Simulation summary

compound; symmetry; system; functional; remark; result; measured
wurtzite BAs; #186; -; PW91; without LO-TO splitting; ω_max(Γ) 685 1/cm; BAs (zinc blende, F-43m): highest zone-centre phonon = 698 cm⁻¹ (single crystal, 294 K, Raman spectroscopy)
Hg2SeS; #115; -; r2SCAN+rVV10; -; atomic volume 27.5 A^3/atom; -
MgGd2Pd2; P4/mbm; -; PBE+U; -; atomic volume 23.2 A^3/atom; -
Pb3CdSeTe3; Pmmm; -2.4% uniaxial strain along [010]; DFT (PBEsol); doubtful; energy difference ΔE with respect to the unstrained lattice 7.384 meV/atom; -
WTiO4; #30; -0.8% [100] uniaxial strain; DFT (PBE); -; calculated E_gap 0.00 eV; -
BP; P-6m2; -1% biaxial strain in the (0001) plane; GFN1-xTB (tight binding); -; atomic volume 15.6 A^3/atom; unstrained BP (F-43m): volume = 11.68 Å³/atom (diffraction)
Li2RhGa; #216; same cell size and shape as Li2AuGa; DFT (PBE); -; "density of states within about 0.2 eV of the Fermi energy 0.383 states/eV per atom; mean carrier speed at the Fermi energy 6.913 10⁵ m/s; polarization-averaged intraband plasma energy 5.789 eV; orientationally averaged ρλ figure of merit 10.85 10⁻¹⁶ Ω m²"; -
AlSb; Cmcm; -; DFT (PBE); -; density of states within about 0.2 eV of the Fermi energy 0.421 states/eV per atom; -
Sn7Ge2Si7; #156; -; PET-MAD-S 1.6 (machine-learned potential); -; formation energy 0.17 eV atom⁻¹; -
B2 NiAl; #221; -; DFT (PBEsol); -; atomic volume 11.7 A^3/atom; volume = 11.96 Å³/atom (diffraction)
CdZnS2; #156; biaxial ε∥ = +4.5%, (0001) plane; GLLB-SC; -; average electron effective mass 0.17 mₑ; -
1T-TiSe2; -; biaxial ε∥ = -0.5%, (0001) plane; PBE+D3(BJ); -; "density of states within about 0.2 eV of the Fermi energy 0.316 states/eV per atom; mean carrier speed at the Fermi energy 4.302 10⁵ m/s; energy difference ΔE with respect to the unstrained lattice 0.561 meV/atom; average in-plane stress (σxx + σyy)/2 (tensile > 0) -0.675 GPa"; -
NiAs-type CrTe; -; +1% [11-20] uniaxial strain; optB88-vdW; -; "density of states within about 0.2 eV of the Fermi energy 0.515 states/eV per atom; mean carrier speed at the Fermi energy 3.685 10⁵ m/s; spin polarisation of the electronic states near the Fermi level 51.26 %; largest on-site spin moment 3.670 μ_B"; unstrained CrTe (NiAs type, P63/mmc): ordered moment = 2.45 μB (for Cr)
CsMnSe2O8; #5; -; r2SCAN meta-GGA; -; largest on-site spin moment 3.790 μ_B; -
TiHfCN; #160; +0.5% [11-20] uniaxial strain; DFT (PBE); -; "c 15.37 Å; theoretical density 9.451 g/cm³; mean nearest-neighbor separation 2.205 Å; shortest bond length from Hf to its first coordination sphere 2.254 Å; longest Hf–X distance (X = first-shell neighbor) 2.264 Å; mean strain normal to the load axis -0.105 %"; -
CoNi2Al3; P2/m; -; DFT (PBE); -; atomic volume 12.0 A^3/atom; -